At the DFT (PBE) level, Sb substituting for Si (site 1 of 3) in NbSiC2 (space group P3m1) (1 in 9) shows an average DOS within approximately ±0.4 eV of the Fermi level of 0.368 states/eV per atom. According to DFT (PBEsol), orthorhombic aluminium arsenide (space group Imm2, no. 44) (-1.5% biaxial strain in the (110) plane) has an a-axis lattice constant of 3.957 Å, a b of 4.059 Å and a lattice constant c of 5.596 Å. At the DFT-LDA level, a nanosheet of hexagonal WSTe (space group P63mc, no. 186) (3 ML) shows a calculated energy gap of 0.0 eV. At the RPBE level, a neutral Ge-on-Si antisite defect (Ge_Si) (site 2 of 10) in monoclinic Ge2Si5 (space group Cm, no. 8) (calculated in a cell of 42 atoms) shows a calculated widest gap in the density of states around EF of 0.613 eV and a calculated HOMO-LUMO gap of 0.613 eV. In experiments on CaH2 (Pnma), the formation enthalpy is -186.2 kJ/mol (298 K). At the DFT (PBE) level, cotunnite-type calcium dihydride (space group Pnma, no. 62) shows a formation energy per atom of -0.7 eV atom⁻¹. According to PET-OMat-S (machine-learned potential), a neutral Na-on-Mg antisite in Na2MgZnAs2 (space group P-4m2) (under -2% of biaxial strain in the (001) plane, 24-atom cell, from the pure elements) has a ΔEf of 1.2 eV. According to DFT (PBE), a P-on-O substitution (P_O) in hafnon (hafnium(IV) silicate) (1 of 24 replaced) has a total spin moment ms of the cell of 1 μ_B and a maximum spin magnetic moment on a single atom of 0.277 μ_B. At the PBE+D3(BJ) level, a nanosheet of triclinic NbSe2Br2 (space group P-1, no. 2) (2 ML) shows an ionisation energy of 5.1 eV. According to HSE06+D3(BJ)-ATM, a neutral Al-on-Sc antisite defect (Al_Sc) (site 2 of 2) in rhombohedral Sc2In2AlN5 (space group R3m, no. 160) (calculated in a cell of 40 atoms) has a calculated widest gap in the density of states around EF of 2.720 eV and a calculated HOMO-LUMO gap of 2.720 eV. At the DFT (PBE) level, the (11-20) surface of MgSnSSe (space group R3m) (7.8 Å film) (remark: doubtful: it includes the strain energy of another functional's geometry) shows a surface energy σ of 0.3 J/m2. According to PET-OMAD-S (machine-learned potential), a neutral Si vacancy (site 3 of 4) in SnSi4C3Ge2 (space group P3m1) (30-atom cell, from the pure elements) has a ΔEf of 3.0 eV. At the HSE06 hybrid DFT level, the (11-20) surface of rhombohedral indium gallium zinc oxide (space group R3m, no. 160) (t_film = 8.2 Å) shows an electron affinity (EA) of 4.0 eV. According to PBE+D3(BJ), a Cl-on-S substitution (Cl_S) (next to 1 Hf and 2 Zr) in monoclinic ordered Hf0.5Zr0.5S2 (space group P2/m, no. 10) (biaxial strain: +2%, strain plane: (100) ({0001} in the hexagonal basis), doping level: 1 in 16) has a substitutional energy of -0.2 eV. At the PBE+D3 level, Ge substituting for Ga (site 5 of 5) in Ga5Al3As8 (space group P3m1) (1 in 15) (remark: doubtful: it includes the strain energy of another functional's geometry) shows a substitutional energy of 1.1 eV. According to DFT (PBE), cubic stannic sulfide (space group Fd-3m, no. 227) has a V/N of 24 Å³ per atom. According to r2SCAN+SOC, Pt4S2SbSe5 (space group P3m1) (far pair) (remark: doubtful: it includes the strain energy of another functional's geometry) has a pair association energy (negative favors association) of -0.123 eV. According to optB88-vdW, a nanosheet of monoclinic ordered W0.5Mo0.5Se2 (space group C2/m, no. 12) (2 ML) has an electron affinity (EA) of 4.0 eV. According to DFT-LDA, trigonal calcium magnesium nitride (space group P-3m1, no. 164) has a V/N of 13 Å³ per atom. According to rev-vdW-DF2, a nanosheet of monoclinic Hf3SSe3Te2 (space group Cm, no. 8) (2 ML) has an average DOS within approximately ±0.2 eV of the Fermi level of 0.172 states/eV per atom. At the HSE06@PBE level, a nanosheet of monoclinic Bi3SbTe6 (space group Pm, no. 6) (2 ML) shows a calculated min. direct gap of 0.796 eV. At the r2SCAN meta-GGA level, the (11-20) surface of CuPt-ordered Ga0.5Al0.5As (space group R3m, no. 160) (t_film = 8.1 Å) shows a surface energy σ of 0.8 J/m2. According to PW91, monoclinic carborundum (space group Pm, no. 6) has an average DOS within approximately ±0.4 eV of the Fermi level of 0.115 states/eV per atom. Experiment gives SnSe (orthorhombic (GeS-type, Pnma)) an electron affinity of 4.03 eV ((100) face, photoemission plus optical absorption). At the HSE06 hybrid DFT level, the (110) surface of NaCl-type stannous selenide (t_film = 4.2 Å) shows an electron affinity (EA) of 3.4 eV. At the rev-vdW-DF2 level, a nanosheet of monoclinic SnPtSe4 (space group P2/m, no. 10) (2 ML) shows an electron affinity (EA) of 4.9 eV. According to DFT (PBEsol), ScInAlGaO6 (space group R3) has a V/N of 10 Å³ per atom. As measured, ZnSnO3 (R-3) has a = 5.284, c = 14.091 Å (powder, X-ray diffraction). At the DFT (PBE) level, ilmenite-type zinc tin trioxide (space group R-3, no. 148) shows an a-axis lattice constant of 5.378 Å, a lattice constant c of 14.29 Å, a ρ of 6.458 g cm⁻³, an average nearest-neighbor distance of 2.058 Å and a mean bond length at the Sn site for 6-fold coordination of 2.109 Å. According to DFT (PBE), the (001) surface of tetragonal germanium(IV) oxide (space group P43212, no. 96) (t_film = 9.1 Å) has an electron affinity (EA) of 6.1 eV. According to DFT (PBE), a neutral vacancy on the Cu sublattice (V_Cu) in tetragonal Hf2CoCu (space group P4/mmm, no. 123) (calculated in a cell of 32 atoms) has an average DOS within approximately ±0.4 eV of the Fermi level of 0.892 states/eV per atom. According to DFT (PBEsol), a neutral vacancy on the Hf sublattice (V_Hf) in rhombohedral Hf2CO (space group R-3m, no. 166) (calculated in a cell of 28 atoms) has an average outward relaxation of the first-neighbor shell around the defect of 0.108 Å and a largest host-atom relaxation distance of 0.157 Å. According to DFT-LDA, the (001) surface of B1 cadmium monoxide (t_film = 9.4 Å) has an average DOS within approximately ±0.2 eV of the Fermi level of 0.175 states/eV per atom. According to HSEsol, a N-on-O substitution (N_O) (2-fold site) in orthorhombic CuAlSnO4 (space group Imma, no. 74) (N doping level: 12.5%) has a total spin moment ms of the cell of 1.031 μ_B and a maximum spin magnetic moment on a single atom of 0.351 μ_B. At the SCAN level, a neutral vacancy on the Nb sublattice (V_Nb) in L21 NbRu2Al (relative to the pure elements, supercell of 32 atoms) (remark: doubtful: it includes the strain energy of another functional's geometry) shows a ΔEf of 5.5 eV.